Calculated properties

Calculations on HfS₂Br₂ (C2/m) (+3% isotropic strain within the (001) plane) with rev-vdW-DF2 (remark: doubtful: two programs disagree under rev-vdW-DF2) yield a strain-induced change in total energy of 12.06 meV per atom. With r2SCAN, we obtain for KInTe (potassium indium telluride) (Cmcm) a unit-cell edge length a of 4.410 Å, a lattice parameter b of 18.74 Å, a c of 5.371 Å, a volumetric mass density of 4.212 g/cc and an average nearest-neighbour interatomic distance of 3.139 Å. With PET-MAD-S 1.6 (machine-learned potential), we obtain for GeSeO (P3₁) a C44 of 28.37 GPa, a ν (Hill average) of 0.259, a speed of sound (longitudinal, polycrystalline) of 3.770 km/s, a transverse elastic wave velocity in the polycrystal of 2.150 km/s and a Debye temperature from elastic wave velocities of 257.3 K. Calculations on YPd5Se (P4/mmm) (+3% uniaxial strain along [001]) with PBEsol yield an atomic volume of 17 Å^3/atom. Calculations on B₅AlN₄P₂ (R3) with HSE06 yield an average electron effective mass of 0.68 m_0. With PBE0, we obtain for Ba₂NaO₆Br (Fm3̄m) a calculated band gap of 3.3 eV. Calculations on InGaAs2 (R-3m) with PBEsol yield a N(E) within ~0.2 eV of EF of 0.537 states/eV per atom and an average vF of 7.952 10⁵ m/s. Calculations on intermetallic Hf₁₅Co (Cmmm) with HSEsol yield a calculated band gap of 0.0 eV. Calculations on anatase (TiO₂) (-1% isotropic strain within the (001) plane) with PBEsol (remark: without LO-TO splitting) yield a highest phonon wavenumber at q = 0 (without LO–TO splitting) of 644 cm^-1. When unstrained TiO2 (anatase, I41/amd) is measured, the highest zone-centre phonon is 639 cm⁻¹ (powder, Raman). With vdW-DF2, we obtain for Hf₂InN (hafnium indium nitride) (R3m) a ΔHf of -0.9 eV/atom. Calculations on VFe2Pt2 (C2/m) (-2% uniaxial strain along [010]) with PBEsol (remark: doubtful) yield a net magnetization of 0.9 μB per atom. Calculations on Nb5B6 (Cmmm) (-0.5% biaxial strain in the (001) plane) with PBEsol yield a N(E) within ~0.4 eV of EF of 0.280 states/eV per atom, a strain-induced change in total energy of 1.033 meV per atom and a direction-averaged in-plane stress σip (positive for tension) of -2.985 GPa.